DFT results

Crystal, Space group, System, Theory, Remark, Result, measured
Ge2ZrSnO6, P4/mmm, -, HSE06@PBE, -, calculated direct band gap 3.115 eV, -
SnGe4S2Se3, R3m, -1% (10-10) biaxial strain, PET-OMat-S (machine-learned potential), -, volume 23 Å^3/atom, -
ZnPdP4, Pc, uniaxial strain ∥ [001]: -2%, PET-MAD-S 1.6 (machine-learned potential), -, volume 17 Å^3/atom, -
ordered Sc0.5Al0.5N, P4/mmm, -, r²SCAN0, -, calculated bandgap 2.9 eV, -
tetragonal ZrO2, -, uniaxial strain ∥ [001]: +3%, PET-OMat-S (machine-learned potential), without LO-TO splitting, highest-frequency Γ mode without LO–TO splitting 620 cm-1, "unstrained ZrO2 (tetragonal, P42/nmc): highest zone-centre phonon = 648 cm⁻¹ (powder, Raman spectroscopy)"
ordered ZnS0.5Te0.5, R3m, -, HSE, -, calculated bandgap 1.3 eV, ZnS0.5Te0.5 (alloy): band gap = 2.36 eV
GeSc2Te4, I-4m2, -, DFT-LDA, -, E_f -0.8 eV per atom, -
ordered HfS1.5Se0.5, P3m1, -, GGA-PBE, -, electron effective mass 0.56 m_e, -
ZnCu, Pmma, -, GGA-PBE, -, theoretical density 8.213 g/cm³; average nearest-neighbour interatomic distance 2.566 Å; unit cell dimension a 4.250 Å; lattice constant b 2.844 Å; cell parameter along the c axis 4.314 Å; mean bond length between the Cu site and its 12 nearest neighbours 2.657 Å, "ZnCu (zhanghengite, Pm-3m): density = 8.32 g/cm³ (calculated from X-ray cell)"
Ge2ZrSiO6, Amm2, -, GGA-PBEsol, doubtful: it includes the strain energy of another functional's geometry, E_f -2.2 eV per atom, -
ordered GeS1.25Se0.75, -, "isolated sheet, in the Sn4S5Se3 lattice", MS2, -, calculated bandgap 0.6 eV, -
TiSnS4, P3m1, -, rVV10, doubtful: it includes the strain energy of another functional's geometry, E_f -0.9 eV per atom, -
Cd2C, Fm-3m, -, GGA-PBEsol, -, "Poisson's ratio from the Hill-averaged bulk and shear moduli 0.333; longitudinal wave speed cL in a polycrystal 4.302 km s⁻¹; speed of sound (shear waves, polycrystal) 2.153 km s⁻¹; Debye temperature from elastic wave velocities 284.2 K", -
defect chalcopyrite CdGa2Se4, I-4, -, GGA-PBEsol, -, hole effective mass (harmonic mean over directions) 0.270 m_e, -
GeSnO4, Cmmm, -, HSEsol, -, calculated direct band gap 2.700 eV, -
VCuOTe, P4/nmm, +1% (001) biaxial strain, GGA-PBE, -, net spin moment 0.5 μB/atom, -
SnZnCdO4, Pmma, -0.8% (001) biaxial strain, GGA-PBE, -, ΔE vs. the undeformed cell 1.047 meV atom⁻¹; ⟨σ∥⟩ (tension positive) -1.433 GPa, -
SnFeCu2S4, Fmm2, -, GGA-PBEsol, -, max. atomic spin moment ms 2.829 μ_B, -
B1 CsI, -, -, GGA-PBEsol, -, electron effective mass 0.34 m_e, "CsI (CsCl type, Pm-3m): electron mass = 0.96 m_e (polaron mass)"
ordered PbS0.5Se0.5, R-3m, -, MACE-MPA-0 (machine-learned potential), -, "elastic stiffness c44 33.22 GPa; Poisson's ratio from the Hill-averaged bulk and shear moduli 0.290; longitudinal wave speed cL in a polycrystal 3.173 km s⁻¹; speed of sound (shear waves, polycrystal) 1.726 km s⁻¹; Debye temperature from elastic wave velocities 187.2 K", -
CuGaOS, P3m1, -, SevenNet-l3i5 (machine-learned potential), -, bulk modulus 71 GPa, -
ordered Ge0.2Si0.8, R-3m, -, GGA-PBEsol, -, Hill shear modulus 59.86 GPa; Hill Young's modulus EH 146.6 GPa; elastic stiffness c11 176.5 GPa; elastic stiffness c12 49.97 GPa; elastic stiffness c13 40.51 GPa, "Ge0.2Si0.8 (alloy, Fd-3m): Young's modulus = 141 GPa (polycrystal, n-type, spark plasma sintered, nanoindentation)"
Ni3Co2Si10, Immm, uniaxial strain ∥ [100]: -3%, DFT-LDA, -, calculated bandgap 0.0 eV, -
NiTi, P-6m2, external pressure of 7.5 GPa, GGA-PBEsol, -, density of states within about 0.2 eV of the Fermi energy 1.276 states/eV per atom; mean Fermi velocity ⟨vF⟩ 2.420 10⁵ m/s, -
NaCuBr2, R-3m, -, r²SCAN, -, calculated direct band gap 1.860 eV, -
NbN, P63mc, -, r²SCAN, -, density of states within about 0.2 eV of the Fermi energy 0.255 states/eV per atom; mean Fermi velocity ⟨vF⟩ 3.393 10⁵ m/s, -
ordered In0.75Al0.25N, Pm, -, GFN1-xTB (tight binding), -, volume 16 Å^3/atom, -
Bi2OSBr2, P-4m2, -, PBE+D3(BJ), -, volume 23 Å^3/atom, -
CsRbPb2F6, P4/mmm, -, GGA-PBE, -, electron effective mass 0.49 m_e, -
ZrAl2SrO6, Imm2, -, HSEsol, -, calculated bandgap 5.1 eV, -
Cs2PtBr3F3, Fmm2, -, optB88-vdW, -, volume 28 Å^3/atom, -
GaP, P63mc, in the InP lattice, HSE03, -, calculated direct band gap 0.385 eV, unstrained GaP (F-43m): smallest direct gap = 2.74 eV (gap at the Γ point)